Crystal  Symmetry  Theory  Result  expt.
Ga4Sb3As  P-43m  r2SCAN+rVV10 and r2SCAN  mean electronic permittivity 14.98  GaAs0.25Sb0.75 (alloy): electronic permittivity = 12.1 (film, 77 K, spectral thermal emittance)
TiSb(PO4)3  R3c  r2SCAN  mean electronic permittivity 3.09  -
tetragonal ZnP4 (zinc tetraphosphide)  No. 92  r2SCAN  mean electronic permittivity 13.05  -
CoSb3  Im-3  r2SCAN  mean electronic permittivity 26.54  electronic permittivity = 25.6 (far-infrared reflectivity)
Cs3As5O9  P31m  r2SCAN  mean electronic permittivity 2.90  -
triclinic BaAg2SnTe3S  No. 1  r2SCAN+rVV10 and r2SCAN  mean electronic permittivity 8.61  -
Sr2Bi2O5  Ima2  r2SCAN  mean electronic permittivity 4.85  -
monoclinic KMgBr2Cl  No. 11  r2SCAN  mean electronic permittivity 2.80; mean static permittivity 7.3; mean polar phonon 25 meV; mean phonon 17 meV  -
triclinic CeHf3O8  No. 1  r2SCAN  mean electronic permittivity 5.40; mean static permittivity 26.9; mean polar phonon 69 meV; mean phonon 43 meV  -
orthorhombic BiNbO4 (bismuth orthoniobate)  No. 36  r2SCAN  mean electronic permittivity 5.90  -
monoclinic Na3GaS3  No. 14  r2SCAN  mean electronic permittivity 3.70; mean static permittivity 9.6; mean polar phonon 30 meV; mean phonon 22 meV  -
hexagonal GST225  -  r2SCAN+rVV10 and r2SCAN  mean electronic permittivity 48.27  Ge2Sb2Te5 (alloy, Fm-3m): electronic permittivity = 37.1 (film, FTIR reflectance and ellipsometry)
1T-hafnium(IV) selenide  No. 164  r2SCAN  mean electronic permittivity 9.50; mean static permittivity 29.2; mean polar phonon 24 meV; mean phonon 18 meV  electronic permittivity = 8.05 (CdI2 type, in the basal plane, 298 K, infrared reflectance), static permittivity = 38.2 (in the basal plane, infrared reflectivity)
hexagonal ordered W0.75Mo0.25S2  No. 187  r2SCAN  mean electronic permittivity 10.90; mean static permittivity 11.0; mean polar phonon 47 meV; mean phonon 36 meV  -
tetragonal ordered Cu2Cd0.5Zn0.5SnS4  No. 111  r2SCAN  mean electronic permittivity 9.69  -
monoclinic Ag2ZnIn2S5  No. 8  r2SCAN  mean electronic permittivity 6.49  -